{"compound": "Nb15In", "space_group": "Pm-3m", "method": "PET-OMat-S (machine-learned potential)", "lowest optical phonon frequency at Γ (imaginary shown as negative) [cm-1]": 88.09}
{"compound": "La2SiO5", "space_group": "C2/c", "system": "+1.5% biaxial strain in the (001) plane", "method": "PBEsol", "lowest optical phonon frequency at Γ (imaginary shown as negative) [cm-1]": 54.06, "average high-frequency dielectric constant": 3.573, "n_∞ (orientational average)": 1.890, "experiment": "unstrained La2SiO5 (P21/c): refractive index = 1.855 (at 589 nm, middle principal value)"}
{"compound": "B5P2AsSb2", "space_group": "#160", "system": "R3m order with 0% unlike pairs", "method": "HSE06", "lattice parameter a [Å]": 3.441, "cell parameter along the c axis [Å]": 42.27, "density [g/cm³]": 4.993, "mean nearest-neighbour distance [Å]": 2.036}
{"compound": "FePd8Cu2", "space_group": "#12", "system": "-2% biaxial strain in the (001) plane", "method": "PBEsol", "net magnetic moment μ [μB per atom]": 0.44}
{"compound": "Pb4MgSe2Te3", "space_group": "I4mm", "method": "PET-OMat-S (machine-learned potential)", "lowest optical phonon frequency at Γ (imaginary shown as negative) [cm-1]": -34.92}
{"compound": "magnesium chloride", "system": "nanosheet, -0.5% biaxial strain in its plane", "method": "PBEsol", "lowest optical phonon frequency at Γ (imaginary shown as negative) [cm-1]": 155.9}
{"compound": "BaFeCoO6", "space_group": "#149", "system": "at 1.5 GPa", "method": "PBEsol", "polycrystalline shear modulus in the Voigt-Reuss-Hill approximation [GPa]": 40.89, "Young's modulus E in the Hill approximation [GPa]": 109.3, "C11 [GPa]": 202.1, "C12 [GPa]": 98.72, "C13 [GPa]": 72.89, "C33 [GPa]": 136.7}
{"compound": "PbZn3SSe3", "space_group": "#25", "method": "r²SCAN", "electron effective mass m* [m₀]": 0.28}
{"compound": "Ta11Cr", "space_group": "#65", "system": "+1.6% biaxial strain in the (100) plane", "method": "PET-OMat-S (machine-learned potential)", "volume per atom [Å³/atom]": 17.9}
{"compound": "Hf5TaC6", "space_group": "#12", "method": "PET-OMAD-S (machine-learned potential)", "polycrystalline shear modulus in the Voigt-Reuss-Hill approximation [GPa]": 171.1, "Young's modulus E in the Hill approximation [GPa]": 415.8, "Poisson's ratio (Voigt–Reuss–Hill average)": 0.215, "speed of sound (longitudinal, polycrystalline) [km s⁻¹]": 5.966, "transverse elastic wave velocity in the polycrystal [km s⁻¹]": 3.595, "Debye characteristic temperature from elastic data [K]": 517.4}
{"compound": "CoAu2AgIn", "space_group": "#156", "method": "r²SCAN", "D(E) averaged from about 0.2 eV below to about 0.2 eV above E_F [states/eV per atom]": 0.803, "spin polarization near E_F [%]": -63.54, "max. atomic spin moment m_s [μB]": 1.772}
{"compound": "PtNi2Ge4", "space_group": "#166", "system": "-2.4% biaxial strain in the (0001) plane", "method": "optPBE-vdW", "volume per atom [Å³/atom]": 15.6}
{"compound": "HgVC4N4S4", "space_group": "I-4", "method": "r²SCAN", "density [g/cm³]": 2.670, "mean nearest-neighbour distance [Å]": 1.477, "lattice parameter a [Å]": 11.41, "cell parameter along the c axis [Å]": 4.625, "average distance from the V site to its 4 nearest neighbors [Å]": 1.896}
{"compound": "LN-type zinc metastannate", "system": "+2.4% uniaxial strain along [1-100]", "method": "HSE06", "lattice parameter a [Å]": 5.358, "cell parameter along the c axis [Å]": 13.95, "density [g/cm³]": 6.780, "mean nearest-neighbour distance [Å]": 2.014, "shortest Sn nearest-neighbour distance [Å]": 2.031, "longest Sn bond length in the first coordination shell [Å]": 2.122, "experiment": "unstrained ZnSnO3 (R3c): a = 5.262, c = 14.003 Å (powder)"}
{"compound": "InN", "space_group": "F-43m", "system": "+6.75% shear strain between [110] and [001]", "method": "rVV10", "ΔE vs. the undeformed cell [meV atom⁻¹]": 17.48, "shear stress [GPa]": 5.094}
{"compound": "SnBiSe3", "space_group": "R-3", "system": "-0.8% biaxial strain in the (0001) plane", "method": "r2SCAN+D3(BJ)", "ΔE vs. the undeformed cell [meV atom⁻¹]": 1.024, "mean in-plane stress σ_∥ (positive = tensile) [GPa]": -0.675}